{"formula": "Si3C", "sg": "Imm2", "xc": "PET-OMat-S (machine-learned potential)", "ΔHf [eV/atom]": 0.4}
{"formula": "scheelite-type CaMoO4", "sg": "I41/a", "case": "+1.5% uniaxial strain along [110]", "xc": "HSE", "c [Å]": 11.42, "crystallographic density Dx [g/cm³]": 4.196, "⟨dNN⟩ [Å]": 1.878, "min. Mo–1NN distance [Å]": 1.762, "longest center-to-vertex distance in the Mo coordination polyhedron [Å]": 1.765, "avg. transverse strain εT [%]": -0.436, "expt.": "unstrained CaMoO4 (scheelite type, I41/a): a = 5.223, c = 11.43 Å; unstrained CaMoO4 (tetragonal, I41/a): density 4.255 g/cm³ (X-ray density)"}
{"formula": "wurtzite InAs", "sg": "P63mc", "case": "-1.6% uniaxial strain along [0001]", "xc": "r²SCAN", "remark": "without LO-TO splitting", "highest optical phonon frequency at Γ [1/cm]": 214, "expt.": "InAs (P63mc): highest zone-centre phonon 217.2 cm⁻¹ (nanostructure, 78 K, Raman scattering)"}
{"formula": "TiCuGeSi", "sg": "P4/nmm", "xc": "HSEsol", "DOS near EF (about ±0.2 eV) [states/eV per atom]": 0.402}
{"formula": "In5N3Sb2", "sg": "R-3m", "xc": "HSE", "ΔHf [eV/atom]": 0.3}
{"formula": "CrCo2Zn", "sg": "Fm-3m", "xc": "r²SCAN", "net magnetic moment μ [μB/atom]": 0.7}
{"formula": "D03 Fe3Ga", "case": "+6.75% [001]/[110] shear strain", "xc": "SevenNet-l3i5 (machine-learned potential)", "min. optical phonon freq. at Γ (imag. as negative) [1/cm]": 155.2}
{"formula": "Ta2Si3C4Ge", "sg": "I-4m2", "case": "-4.5% (110) biaxial strain, out-of-plane dimension fixed", "xc": "GGA-PBEsol", "DOS near EF (about ±0.2 eV) [states/eV per atom]": 0.517, "strain energy per atom [meV per atom]": 70.11, "average in-plane stress (tensile positive) [GPa]": -20.26}
{"formula": "W4Si3Ge5", "sg": "Imm2", "xc": "PET-OMAD-S (machine-learned potential)", "modulus of rigidity (Hill average) [GPa]": 149.1, "VRH-averaged elastic modulus E [GPa]": 357.0, "highest Gamma-point phonon wavenumber of the calculated cell [1/cm]": 353.9, "alloy formation enthalpy from the I4/mmm parent compounds WSi2 and WGe2 [meV per atom]": 18.89, "polycrystalline Poisson's ratio ν (Hill average)": 0.197, "longitudinal wave velocity of the polycrystalline aggregate [km s⁻¹]": 5.883}
{"formula": "CdZn3Te2Se2", "sg": "Amm2", "xc": "MACE-MPA-0 (machine-learned potential)", "modulus of rigidity (Hill average) [GPa]": 19.42, "VRH-averaged elastic modulus E [GPa]": 51.12, "highest Gamma-point phonon wavenumber of the calculated cell [1/cm]": 178.1, "polycrystalline Poisson's ratio ν (Hill average)": 0.316, "longitudinal wave velocity of the polycrystalline aggregate [km s⁻¹]": 3.694, "polycrystalline transverse sound velocity [km s⁻¹]": 1.915}
{"formula": "Ag2CaSnS4", "sg": "I-42m", "xc": "GGA-PBEsol", "volume [A^3/atom]": 25}
{"formula": "KAgTiF6", "sg": "P312", "xc": "SevenNet-0+D3(BJ) (machine-learned potential)", "bulk modulus B0 [GPa]": 24}
{"formula": "CdZn4SSe4", "sg": "R3m", "xc": "r²SCAN", "calculated lowest direct band-gap energy E_dir [eV]": 1.361}
{"formula": "stannite Cu2ZnGeSe4", "sg": "I-42m", "case": "-1% biaxial strain in the (001) plane", "xc": "r²SCAN", "unit-cell parameter a [Å]": 5.523, "c [Å]": 11.32, "crystallographic density Dx [g/cm³]": 5.586, "⟨dNN⟩ [Å]": 2.400, "min. Zn–1NN distance [Å]": 2.466, "longest center-to-vertex distance in the Zn coordination polyhedron [Å]": 2.466, "expt.": "unstrained Cu2ZnGeSe4 (stannite, I-42m): a = 5.62, c = 11.06 Å; unstrained Cu2ZnGeSe4 (tetragonal stannite, I-42m): density 5.54 g/cm³ (calculated from X-ray cell)"}
{"formula": "CsYIn2BrCl5", "sg": "P1", "xc": "GGA-PBEsol", "hole effective mass mh* harmonically averaged over directions [m₀]": 1.473, "modulus of rigidity (Hill average) [GPa]": 2.75, "VRH-averaged elastic modulus E [GPa]": 7.53, "highest Gamma-point phonon wavenumber of the calculated cell [1/cm]": 250.1, "alloy formation enthalpy from the R3 parent compounds CsYIn2Cl6 and CsYIn2Br6 [meV per atom]": -2.379, "polycrystalline Poisson's ratio ν (Hill average)": 0.369}
{"formula": "Mo2Si3C5", "sg": "R3m", "case": "-1% biaxial strain parallel to (0001)", "xc": "HISS", "volume [A^3/atom]": 11}
{"formula": "Ca4N2HCl", "sg": "R-3m", "xc": "HSE12", "calculated E_gap [eV]": 3.6}
{"formula": "BaMgAsBr", "sg": "P4/nmm", "case": "-1% biaxial strain parallel to (110)", "xc": "GGA-PBEsol", "remark": "doubtful", "average high-frequency dielectric constant": 7.356, "static refractive index n(0) averaged over directions": 2.712}
{"formula": "V4GaGeC2", "sg": "P-6m2", "xc": "HSE", "min. optical phonon freq. at Γ (imag. as negative) [1/cm]": 110.1}
{"formula": "CaAl2O4", "sg": "P2_1/m", "case": "+1.6% (001) biaxial strain, out-of-plane dimension fixed", "xc": "GGA-PBEsol", "remark": "without LO-TO splitting", "highest optical phonon frequency at Γ [1/cm]": 688}
{"formula": "Tl2SeSO5", "sg": "P1", "case": "at the lattice parameters of Cs2SeSO5", "xc": "r²SCAN", "remark": "without LO-TO splitting", "highest optical phonon frequency at Γ [1/cm]": 1081}
{"formula": "TiNi4Cu", "sg": "F-43m", "xc": "HSE", "ΔHf [eV/atom]": -0.1}
{"formula": "MgCd2Zn3Se6", "sg": "P3m1", "xc": "GGA-PBEsol", "min. optical phonon freq. at Γ (imag. as negative) [1/cm]": 23.59}
{"formula": "YZnBC", "sg": "P4/nmm", "xc": "GGA-PBEsol", "volume [A^3/atom]": 13}
{"formula": "ZnInGaSe2STe", "sg": "P1", "xc": "r²SCAN", "mean separation ⟨d⟩ between sulfur and its 3 closest neighbors [Å]": 2.389}
{"formula": "MgTiTeO6", "sg": "P312", "xc": "PBEsol+DMFT", "calculated E_gap [eV]": 3.9}
{"formula": "CsRbSrTe2O8", "sg": "R3m", "xc": "r²SCAN", "ΔHf [eV/atom]": -1.7}
{"formula": "GaSbO4", "sg": "P2/c", "xc": "PBEsol+U", "volume [A^3/atom]": 11}
{"formula": "Rb2NaInCl6", "sg": "Fm-3m", "xc": "GW (G0W0 from HSE06)", "calculated lowest direct band-gap energy E_dir [eV]": 6.446, "median of the energy distribution of optical transitions [eV]": 13.11}
{"formula": "TaZnPtNi", "sg": "I-4m2", "xc": "PET-OMat-S (machine-learned potential)", "ΔHf [eV/atom]": -0.4}
{"formula": "VAg3Au", "sg": "Cmcm", "xc": "r²SCAN", "remark": "not the ground state; doubtful", "DOS near EF (about ±0.4 eV) [states/eV per atom]": 0.689, "highest Gamma-point phonon wavenumber of the calculated cell [1/cm]": 223.2, "alloy formation enthalpy from the I4/mmm parent compounds VAu4 and VAg4 [meV per atom]": 16.32}
{"formula": "LaGd2In3", "sg": "P4/mmm", "xc": "GGA-PBEsol", "crystallographic density Dx [g/cm³]": 8.283, "⟨dNN⟩ [Å]": 3.301, "unit-cell parameter a [Å]": 3.427, "c [Å]": 13.62, "average distance from the Gd site to its 8 nearest neighbors [Å]": 3.282}